We ran MS2 on tetragonal Al2ScInN4 in P4mm and found that its calculated direct band gap is 1.156 eV. We ran DFT (PBEsol) on rhombohedral RbICl2 in R-3m and found that its bulk elastic modulus is 12 GPa. When trigonal ordered Sn0.25Si0.75 in P3m1 (+1% biaxial strain in the (0001) plane) is calculated with r2SCAN meta-GGA, the calculated direct band gap is 0.252 eV. We ran MS2 on zinc blende SiC (+2.4% uniaxial strain along [110]) and found that its direction-averaged hole mass m_h (harmonic mean) is 0.499 m_0, its E_strain is 8.459 meV per atom and its σ_uniaxial (tensile > 0) is 10.89 GPa. When unstrained SiC (3C, F-43m) is measured, the hole mass is 0.45 m_e. We ran DFT (PBEsol) on Ag2Au in R-3m and found that its density of states within about 0.2 eV of the Fermi energy is 0.270 states/eV per atom, its mean carrier speed at the Fermi energy is 12.79 10⁵ m/s, its ħω_p (directional average) is 8.479 eV, its ħω_p,ab is 8.800 eV, its c-axis Drude plasma frequency is 7.796 eV and its ⟨ρλ⟩ (orientational average) is 9.023 10⁻¹⁶ Ω m². When ZnO (+2.25% biaxial strain in the (0001) plane, other dimensions held) is calculated with r2SCAN meta-GGA, the calculated band gap E_g is 1.20 eV. Experimentally, unstrained ZnO (adamantine, P63mc) has a band gap of 3.3 eV (300 K). When cubic ScN is calculated with DFT (PBEsol), the bulk elastic modulus is 214 GPa. Experiment gives it a bulk modulus of 221 GPa (powder, synchrotron XRD in a diamond anvil cell to 53.9 GPa). We ran PBE+D3(BJ) on rock salt AgCl in Fm-3m (at 6 GPa) and found that its electron effective mass m* is 0.26 m_0. Measurements on AgCl (Fm-3m) at ambient pressure find an electron mass of 0.302 m_e. When L12 ScGa3 in Pm-3m is calculated with CHGNet 0.3.0 (machine-learned potential), the atomic volume is 17.6 Å³ per atom. Experimentally, ScGa3 (Pm-3m) has a volume of 17.17 Å³/atom (diffraction). We ran DFT (PBEsol) on cubic Mg4Ag4SbAs3 in P-43m and found that its atomic volume is 20.5 Å³ per atom. We ran GLLB-SC on NaCl-type SrTe and found that its calculated direct band gap is 4.043 eV. When SrTe (Fm-3m) is measured, the smallest direct gap is 3.6 eV (optical spectroscopy). We ran r2SCAN meta-GGA on tetragonal TaCoNiAl in P4mm and found that its bulk elastic modulus is 210 GPa. We ran PET-OMAD-S (machine-learned potential) on tetragonal Lu2VAsO8 in I-4m2 and found that its S-wave velocity of the polycrystalline material is 2.872 km s⁻¹ and its Debye temperature (elastic) is 406.0 K. We ran AM05 on 9R Li in R-3m and found that its density of states within about 0.2 eV of the Fermi energy is 0.502 states/eV per atom and its mean carrier speed at the Fermi energy is 7.718 10⁵ m/s. When AlBN2 in Cm is calculated with DFT-LDA, the electron effective mass m* is 0.71 m_0. We ran DFT (PBEsol) on CuAu-ordered InGaP2 in P-4m2 (+1% biaxial strain in the (001) plane) and found that its atomic volume is 22.9 Å³ per atom. We ran CHGNet 0.3.0 (machine-learned potential) on tetragonal TiS in P4/nmm (remark: doubtful: it relaxed to a cell whose proportions differ from the given one's by over 8%) and found that its single-crystal elastic constant C44 is 5.51 GPa, its polycrystalline Poisson's ratio ν (Hill average) is 0.320, its speed of sound (longitudinal, polycrystalline) is 4.349 km s⁻¹, its S-wave velocity of the polycrystalline material is 2.236 km s⁻¹ and its Debye temperature (elastic) is 286.5 K. When cubic NbW3 in Fm-3m is calculated with PET-OMAD-S (machine-learned potential), the bulk elastic modulus is 258 GPa. We ran DFT (PBEsol) on cubic TiAgIrAl in F-43m and found that its ΔH_f is -0.51 eV atom⁻¹. When rock salt CaS in Fm-3m is calculated with DFT (PBE), the electron effective mass m* is 0.43 m_0. We ran DFT (PBEsol) on tetragonal Ru2Al3 in I4/mmm (on the lattice of W2Al3) and found that its density of states within about 0.2 eV of the Fermi energy is 0.299 states/eV per atom, its ħω_p (directional average) is 3.817 eV, its ħω_p,ab is 4.418 eV, its c-axis Drude plasma frequency is 2.166 eV, its ⟨ρλ⟩ (orientational average) is 18.87 10⁻¹⁶ Ω m² and its resistivity–mean free path product in the basal plane is 14.40 10⁻¹⁶ Ω m². We ran PBE+D3(BJ)+SOC on cubic Rb2Se and found that its calculated band gap E_g is 1.75 eV. We ran DFT (PBE) on hexagonal TiAl in P-6m2 and found that its atomic volume is 16.7 Å³ per atom. We ran HSE06@PBE on ZnTe (at 1 GPa) and found that its calculated band gap E_g is 2.31 eV. Experiment gives ZnTe (F-43m) at ambient pressure a band gap of 2.3 eV (bulk).